Computed values

orthorhombic Co₃Ir [Pmm2, orthorhombic] / PET-OMat-S (machine-learned potential) / volume: 11.9 Å³ per atom
tetragonal In₂AlGaSb₄ [I-4, tetragonal] / DFT-PBEsol / volume: 31.6 Å³ per atom
rhombohedral GaInO₃ [R-3, rhombohedral] / MACE-MPA-0 (machine-learned potential) / volume: 11.5 Å³ per atom; vs experiment: GaInO3 (P63/mmc): volume = 11.42 Å³/atom (diffraction)
BaAu2 [P6/mmm] / DFT-PBEsol / volume: 27.5 Å³ per atom; vs experiment: volume = 27.44 Å³/atom (diffraction)
monoclinic Li₂TaNbO₆ [C2, monoclinic] / SevenNet-0 (machine-learned potential) / volume: 12.5 Å³ per atom
orthorhombic HfZr₂TiS₈ [Amm2, orthorhombic] / MACE-MPA-0+D3(BJ) (machine-learned potential) / volume: 22.2 Å³ per atom
hexagonal gallium selenide [P-6m2, hexagonal] / PET-MAD-S 1.6+D3(BJ) (machine-learned potential) / volume: 24.4 Å³ per atom; vs experiment: volume = 24.14 Å³/atom (diffraction)
diamond-cubic Ge [Fd-3m] / DFT (LDA) / volume: 21.8 Å³ per atom; vs experiment: volume = 22.63 Å³/atom (298 K, diffraction)
monoclinic ZnSiPAs [Cc, monoclinic] / DFT-PBEsol / volume: 19.9 Å³ per atom
Pt5CdAs [P4/mmm] / PET-OMat-S (machine-learned potential) / volume: 16.8 Å³ per atom
xenotime yttrium phosphate [I4₁/amd, tetragonal] / SevenNet-l3i5 (machine-learned potential) / volume: 12.3 Å³ per atom; vs experiment: volume = 11.94 Å³/atom (diffraction)
hexagonal Zr₁₂Co₂AlInSb₂ [P-6, hexagonal] / MACE-MPA-0 (machine-learned potential) / volume: 21.0 Å³ per atom
monoclinic Sc₄AlInN₆ [Cm, monoclinic] / DFT-PBE / volume: 11.3 Å³ per atom
tetragonal Al₃P₂As [I-4m2, tetragonal] / PET-OMat-S (machine-learned potential) / volume: 21.7 Å³ per atom
zinc-blende SnSi / revPBE / volume: 28.3 Å³ per atom
α-sodium thiophosphate / DFT-PBE / volume: 21.9 Å³ per atom; vs experiment: volume = 21.44 Å³/atom (300 K, diffraction)
trigonal CdZnS₂ [P3m1, trigonal] / PET-MAD-S 1.6+D3(BJ) (machine-learned potential) / volume: 22.0 Å³ per atom
cuprite-type silver oxide / PET-OMat-S (machine-learned potential) / volume: 18.6 Å³ per atom; vs experiment: volume = 17.50 Å³/atom (diffraction)
orthorhombic SrCaTiRuO₆ [Pmmm, orthorhombic] / SevenNet-l3i5 (machine-learned potential) / volume: 12.1 Å³ per atom
Pb2SeTe [R-3m] / DFT (LDA) / volume: 29.7 Å³ per atom
tetragonal Ba₂SrCaNb₄O₁₂ [I4/mmm, tetragonal] / DFT-PBEsol / volume: 13.2 Å³ per atom
tetragonal LaZnSbO [P4/nmm, tetragonal] / DFT-r2SCAN / volume: 21.4 Å³ per atom
orthorhombic silver copper sulfide [Pnma, orthorhombic] / DFT-PBEsol / volume: 17.0 Å³ per atom; vs experiment: AgCuS (Pmc21): volume = 17.63 Å³/atom (120 K, diffraction)
rhombohedral NaLiZrMoO₆ [R3, rhombohedral] / DFT-PBEsol / volume: 11.4 Å³ per atom